DFT results

ordered CdTe₀.₈₇₅Se₀.₁₂₅ (No. 216) / r2SCAN+rVV10 / formation energy per atom: -0.54 eV/atom
ScZrN2 (P4/mmm) / GGA-PBEsol / bulk modulus B: 243 GPa
Rh2B (P42/mnm), (210) surface / r²SCAN (remark: perhaps lowered by a distortion) / surface energy γ: 1.87 J/m2
(SF3)(BF4) (P213) / r2SCAN+rVV10 / cell volume per atom: 13.3 A^3/atom; vs measured: (SF3)(BF4) (Pnma): volume = 13.77 Å³/atom (diffraction)
In₂Pt (No. 225) / r²SCAN / shear modulus: 31 GPa / Young's modulus: 86 GPa
Hg4Ni4OF13 (F-43m) / r²SCAN / largest atomic magnetic moment: 1.71 μB / μ_0M_s: 0.00 T / magnitude of the spin polarisation of the Fermi-level density of states: 0.00 % / energy of the lowest non-ferromagnetic order relative to the ferromagnetic state: -23 meV per magnetic atom
Rh₃LaO₆ (No. 12), temperature: 300 / Boltzmann equation in the hybrid HSE06 / HSE06-BTE ⟨κ_l⟩ at 300 K: 23.04 W m⁻¹ K⁻¹ / LTC in the most thermally resistive direction at 300 K from the phonon Boltzmann equation at the HSE06 level: 7.73 W m⁻¹ K⁻¹ / max/min LTC anisotropy at 300 K (DFT-HSE06 + BTE): 4.70 / average fractional linewidth Γ/ω at T = 300 K from the HSE06 phonon BTE: 0.66 % / off-diagonal share of the lattice thermal conductivity at 300 K in an HSE06 BTE calculation: 1.37 %
In₃CaF₈ (No. 221) / r2SCAN+rVV10 / calculated density: 5.26 g/cm3 / decomposition energy (negative if stable): 219 meV atom⁻¹ / cohesive energy per atom: 4.19 eV/atom / DOS(E_F): 0.37 per eV per atom
Al₂NiMn (No. 51) / r²SCAN / formation energy per atom: -0.46 eV/atom
RhCuO₂ (No. 194) / r2SCAN+U / shear modulus: 46 GPa / Young's modulus: 127 GPa
InTi₃O (No. 221) / r²SCAN / bulk modulus B: 138 GPa
Mg14Ti7O12N9 (P3m1) / r²SCAN / smallest principal value of ħω_p: 0.00 eV / intermediate-to-maximum principal plasma frequency ratio: 1 / flat-surface absorptance averaged over the solar spectrum: 58 % / T_vis (daylight, 200 nm thick film): 19 % / plasmonic figure of merit −ε′/ε″ at 555 nm: 0.00 / optical reflectance for 555 nm light: 7 %